Simulation summary

With PBEsol, we obtain for R8 Si a mean atomic volume of 17.7 Å^3/atom. When Si (Fd-3m) is measured, the volume is 20.02 Å³/atom (300 K, diffraction).
With PBEsol, we obtain for La2YScO6 (space group Amm2) a mean atomic volume of 14.7 Å^3/atom.
With PET-OMat-S (machine-learned potential), we obtain for Sc2InAl2N5 (space group Immm) (-1.5% [100] uniaxial strain) a mean atomic volume of 10.7 Å^3/atom.
Calculations on NaInB2C2 (space group P-3m1) (at 6 GPa) with PBEsol yield a mean atomic volume of 10.3 Å^3/atom.